{"compound": "intermetallic ThMgPb", "space_group": "I4/mmm", "system": "(001) slab", "method": "RPBE", "RPBE-calculated nitrogen adsorption energy ΔE_N* [eV]": -1.27}
{"compound": "CaY16Zn7S32", "space_group": "P-43m", "system": "(100) surface", "method": "r²SCAN", "γ_surf [J/m2]": 0.56}
{"compound": "Dy2PtSi3", "space_group": "Fmmm", "method": "r²SCAN", "remark": "4f levels left out", "calculated band-gap energy [eV]": 0.00}
{"compound": "BaSnO3 (barium tin oxide)", "space_group": "R-3", "method": "HSE06", "average volume per atom [Å3/atom]": 16.1, "measured": "BaSnO3 (Pm-3m): volume = 13.87 Å³/atom (diffraction)"}
{"compound": "AgScSe2", "space_group": "P3m1", "system": "(01-11) surface", "method": "r²SCAN+rVV10", "γ_surf [J/m2]": 0.50}
{"compound": "MnAl7W8O32 (manganese aluminum tungsten oxide)", "space_group": "Cm", "method": "r²SCAN+U", "modulus of rigidity [GPa]": 118, "tensile modulus [GPa]": 299}
{"compound": "Na5Zr2F13 (sodium zirconium fluoride)", "space_group": "C2/m", "method": "HSE06", "calculated band-gap energy [eV]": 8.60}
{"compound": "Ti2Al4C5", "space_group": "R-3m", "method": "r²SCAN", "modulus of rigidity [GPa]": 132, "tensile modulus [GPa]": 325}
{"compound": "intermetallic Mo8Ga41", "space_group": "R-3", "system": "(02-21) slab", "method": "r²SCAN", "γ_surf [J/m2]": 1.03}
{"compound": "UTiNb2O10", "space_group": "Fddd", "method": "r²SCAN+rVV10", "average volume per atom [Å3/atom]": 13.4, "measured": "volume = 13.14 Å³/atom (diffraction)"}
{"compound": "MgMnTiS4", "space_group": "Imma", "method": "r²SCAN", "remark": "the magnetic order is undecided", "site magnetic moment (max.) [Bohr magnetons]": 4.16, "magnetization [T]": 0.42, "magnitude of the spin polarization at the Fermi level [%]": 100, "E(lowest non-FM order) − E(FM) [meV per magnetic atom]": 2}
{"compound": "Y3Ni3Cu", "space_group": "Cmcm", "method": "r²SCAN", "formation energy per atom [eV atom⁻¹]": -0.35}